Simulation summary

We ran PET-OMAD-S (machine-learned potential) on AlBiIn3P3 [R3m] and found that its elastic stiffness constant C44 is 21.45 GPa, its νH is 0.314, its aggregate compressional wave velocity VP is 4.125 km/s, its transverse wave speed cT in a polycrystalline solid is 2.150 km/s and its Debye temperature from elastic wave velocities is 239.7 K.
We ran rigid-ion Morse (force field) on O4Sc2Zn [R3m] and found that its elastic stiffness constant C44 is 70.52 GPa, its νH is 0.351, its aggregate compressional wave velocity VP is 7.577 km/s, its transverse wave speed cT in a polycrystalline solid is 3.626 km/s and its Debye temperature from elastic wave velocities is 524.5 K.
We ran PET-OMAD-S (machine-learned potential) on Nb5Sn2V [P-4m2] (remark: doubtful: the cell is unstable against strain in DFT) and found that its elastic stiffness constant C44 is 42.24 GPa, its νH is 0.360, its aggregate compressional wave velocity VP is 4.954 km/s, its transverse wave speed cT in a polycrystalline solid is 2.315 km/s and its Debye temperature from elastic wave velocities is 297.9 K.
We ran PET-OMAD-S (machine-learned potential) on AlGaTi [P-6m2] and found that its elastic stiffness constant C44 is 72.83 GPa, its νH is 0.287, its aggregate compressional wave velocity VP is 5.907 km/s, its transverse wave speed cT in a polycrystalline solid is 3.227 km/s and its Debye temperature from elastic wave velocities is 430.2 K.
When BaCaGa [I4mm] is calculated with PET-OMAD-S (machine-learned potential), the elastic stiffness constant C44 is 14.27 GPa, the νH is 0.241, the aggregate compressional wave velocity VP is 3.035 km/s, the transverse wave speed cT in a polycrystalline solid is 1.772 km/s and the Debye temperature from elastic wave velocities is 180.4 K.
When AuCdCuSnTe4 [I-4] is calculated with GGA-PBEsol, the elastic stiffness constant C44 is 23.06 GPa, the νH is 0.350, the aggregate compressional wave velocity VP is 3.291 km/s, the transverse wave speed cT in a polycrystalline solid is 1.579 km/s and the Debye temperature from elastic wave velocities is 168.6 K.
We ran PET-OMAD-S (machine-learned potential) on alpha-GaN and found that its elastic stiffness constant C44 is 87.39 GPa, its νH is 0.263, its Vickers hardness (empirical model) is 15.47 GPa, its aggregate compressional wave velocity VP is 7.224 km/s, its transverse wave speed cT in a polycrystalline solid is 4.095 km/s and its Debye temperature from elastic wave velocities is 602.7 K. In experiments on it, the C44 is 101 GPa (wurtzite), the Poisson's ratio is 0.183 (298 K), the Knoop hardness is 10.8 GPa (wurtzite, 300 K), the longitudinal speed of sound is 7.799 km/s (single crystal, average of measured single-crystal elastic constants), the transverse speed of sound is 4.444 km/s (single crystal, average of measured single-crystal elastic constants) and the Debye temperature is 600 K (wurtzite).
When NaCu3TiS4 [P-43m] is calculated with GGA-PBEsol, the elastic stiffness constant C44 is 8.09 GPa, the νH is 0.391, the aggregate compressional wave velocity VP is 4.558 km/s, the transverse wave speed cT in a polycrystalline solid is 1.929 km/s and the Debye temperature from elastic wave velocities is 242.6 K.
We ran MACE-MPA-0 (machine-learned potential) on HfOSTi [P-3m1] and found that its elastic stiffness constant C44 is 94.09 GPa, its νH is 0.344, its aggregate compressional wave velocity VP is 6.029 km/s, its transverse wave speed cT in a polycrystalline solid is 2.939 km/s and its Debye temperature from elastic wave velocities is 412.0 K.
When C2SSc4Se [P-6m2] is calculated with PET-OMAD-S (machine-learned potential), the elastic stiffness constant C44 is 94.37 GPa, the νH is 0.202, the aggregate compressional wave velocity VP is 7.472 km/s, the transverse wave speed cT in a polycrystalline solid is 4.566 km/s and the Debye temperature from elastic wave velocities is 603.8 K.
When Al2Ga4P5Sb [P3m1] is calculated with GGA-PBEsol, the elastic stiffness constant C44 is 33.96 GPa, the νH is 0.275, the Vickers hardness (empirical model) is 6.054 GPa, the aggregate compressional wave velocity VP is 5.745 km/s, the transverse wave speed cT in a polycrystalline solid is 3.199 km/s and the Debye temperature from elastic wave velocities is 381.2 K.
When Hg2Zn3Se2Te3 [R3m] is calculated with Stillinger-Weber (force field), the elastic stiffness constant C44 is 20.16 GPa, the νH is 0.335, the aggregate compressional wave velocity VP is 3.469 km/s, the transverse wave speed cT in a polycrystalline solid is 1.728 km/s and the Debye temperature from elastic wave velocities is 190.0 K.
When AlCuHg2S4 [I-4] is calculated with PET-OMAD-S (machine-learned potential), the elastic stiffness constant C44 is 31.63 GPa, the νH is 0.359, the aggregate compressional wave velocity VP is 4.068 km/s, the transverse wave speed cT in a polycrystalline solid is 1.905 km/s and the Debye temperature from elastic wave velocities is 230.3 K.
When AuClINa [R3m] is calculated with GGA-PBEsol, the elastic stiffness constant C44 is 0.58 GPa.
When Ir2ScZr [P4/mmm] is calculated with MACE-MPA-0 (machine-learned potential) (remark: doubtful: it relaxed to a cell whose proportions differ from the given one's by over 8%), the elastic stiffness constant C44 is 68.32 GPa, the νH is 0.397, the aggregate compressional wave velocity VP is 4.092 km/s, the transverse wave speed cT in a polycrystalline solid is 1.689 km/s and the Debye temperature from elastic wave velocities is 219.0 K.
When Cu2MgSc [Fm-3m] is calculated with GGA-PBEsol, the elastic stiffness constant C44 is 56.63 GPa, the free-carrier plasma energy averaged over all directions is 5.593 eV, the ρ × λ (directional average) is 9.110 10⁻¹⁶ Ω m², the νH is 0.300, the aggregate compressional wave velocity VP is 5.256 km/s and the transverse wave speed cT in a polycrystalline solid is 2.809 km/s.
When BaO6SiTe [P-6c2] is calculated with SevenNet-l3i5 (machine-learned potential), the elastic stiffness constant C44 is 32.19 GPa, the νH is 0.297, the aggregate compressional wave velocity VP is 5.745 km/s, the transverse wave speed cT in a polycrystalline solid is 3.089 km/s and the Debye temperature from elastic wave velocities is 422.0 K.
We ran HSE on Al2LaRu2 [I4/mmm] (remark: doubtful: the cell is unstable against strain in DFT) and found that its elastic stiffness constant C44 is 17.91 GPa, its νH is 0.335, its aggregate compressional wave velocity VP is 4.693 km/s, its transverse wave speed cT in a polycrystalline solid is 2.340 km/s and its Debye temperature from elastic wave velocities is 292.9 K.
When AuLaPt2 [P4/mmm] is calculated with PET-OMAD-S (machine-learned potential), the elastic stiffness constant C44 is 31.18 GPa, the νH is 0.410, the aggregate compressional wave velocity VP is 3.330 km/s, the transverse wave speed cT in a polycrystalline solid is 1.303 km/s and the Debye temperature from elastic wave velocities is 164.0 K.
When Al5AsSb4 [R3m] is calculated with PET-MAD-S 1.6 (machine-learned potential), the elastic stiffness constant C44 is 26.67 GPa, the νH is 0.269, the Vickers hardness (empirical model) is 4.426 GPa, the aggregate compressional wave velocity VP is 4.752 km/s, the transverse wave speed cT in a polycrystalline solid is 2.672 km/s and the Debye temperature from elastic wave velocities is 290.9 K.
We ran GGA-PBEsol on CuLuMgP2 [P3m1] and found that its elastic stiffness constant C44 is 47.43 GPa, its νH is 0.231, its aggregate compressional wave velocity VP is 4.697 km/s, its transverse wave speed cT in a polycrystalline solid is 2.779 km/s and its Debye temperature from elastic wave velocities is 350.7 K.
We ran GGA-PBEsol on TiPdTe4 [P-3m1] and found that its elastic stiffness constant C44 is 23.29 GPa, its ρ × λ (directional average) is 30.13 10⁻¹⁶ Ω m², its basal-plane ρλ is 23.90 10⁻¹⁶ Ω m², its c-axis resistivity scaling figure of merit (ρ0λ) is 63.02 10⁻¹⁶ Ω m², its νH is 0.277 and its aggregate compressional wave velocity VP is 3.311 km/s.
We ran PET-OMat-S (machine-learned potential) on VFe4AlPb2 [R-3m] and found that its elastic stiffness constant C44 is 35.47 GPa, its νH is 0.362, its aggregate compressional wave velocity VP is 4.206 km/s, its transverse wave speed cT in a polycrystalline solid is 1.956 km/s and its Debye temperature from elastic wave velocities is 271.2 K.
We ran MACE-MPA-0 (machine-learned potential) on Ba3In4O9 [R-3] and found that its elastic stiffness constant C44 is 29.70 GPa, its νH is 0.307, its aggregate compressional wave velocity VP is 5.008 km/s, its transverse wave speed cT in a polycrystalline solid is 2.641 km/s and its Debye temperature from elastic wave velocities is 348.2 K.
When CaS2Sn [P4/mmm] is calculated with GGA-PBEsol, the elastic stiffness constant C44 is 18.82 GPa, the νH is 0.272, the aggregate compressional wave velocity VP is 5.143 km/s, the transverse wave speed cT in a polycrystalline solid is 2.877 km/s and the Debye temperature from elastic wave velocities is 334.8 K.
When PSi2Ti6 [P-62m] is calculated with PET-OMat-S (machine-learned potential), the elastic stiffness constant C44 is 97.38 GPa, the νH is 0.255, the aggregate compressional wave velocity VP is 7.657 km/s, the transverse wave speed cT in a polycrystalline solid is 4.392 km/s and the Debye temperature from elastic wave velocities is 583.9 K.
When Hf2MgSn [P4/mmm] is calculated with PET-MAD-S 1.6 (machine-learned potential), the elastic stiffness constant C44 is 69.20 GPa, the νH is 0.257, the aggregate compressional wave velocity VP is 4.036 km/s, the transverse wave speed cT in a polycrystalline solid is 2.308 km/s and the Debye temperature from elastic wave velocities is 276.7 K.
When HfZrCS [P63mc] is calculated with PET-MAD-S 1.6 (machine-learned potential), the elastic stiffness constant C44 is 129.2 GPa, the νH is 0.203, the aggregate compressional wave velocity VP is 5.999 km/s, the transverse wave speed cT in a polycrystalline solid is 3.661 km/s and the Debye temperature from elastic wave velocities is 485.8 K.
We ran PET-MAD-S 1.6 (machine-learned potential) on Na2HfF6 [P-31m] and found that its elastic stiffness constant C44 is 40.95 GPa, its νH is 0.280, its aggregate compressional wave velocity VP is 4.243 km/s, its transverse wave speed cT in a polycrystalline solid is 2.344 km/s and its Debye temperature from elastic wave velocities is 325.4 K.
When CaO6Sc2Ti [R-3] is calculated with SevenNet-0 (machine-learned potential), the elastic stiffness constant C44 is 33.15 GPa, the νH is 0.262, the aggregate compressional wave velocity VP is 6.992 km/s, the transverse wave speed cT in a polycrystalline solid is 3.968 km/s and the Debye temperature from elastic wave velocities is 552.5 K.
We ran MACE-MPA-0 (machine-learned potential) on MgAuCu2 [I4/mmm] and found that its elastic stiffness constant C44 is 60.84 GPa, its νH is 0.327, its aggregate compressional wave velocity VP is 4.008 km/s, its transverse wave speed cT in a polycrystalline solid is 2.034 km/s and its Debye temperature from elastic wave velocities is 276.1 K.
When Ga2LaMn2 [I4/mmm] is calculated with PET-OMat-S (machine-learned potential) (remark: not the ground state), the elastic stiffness constant C44 is 45.91 GPa, the νH is 0.251, the aggregate compressional wave velocity VP is 3.550 km/s, the transverse wave speed cT in a polycrystalline solid is 2.049 km/s and the Debye temperature from elastic wave velocities is 251.1 K.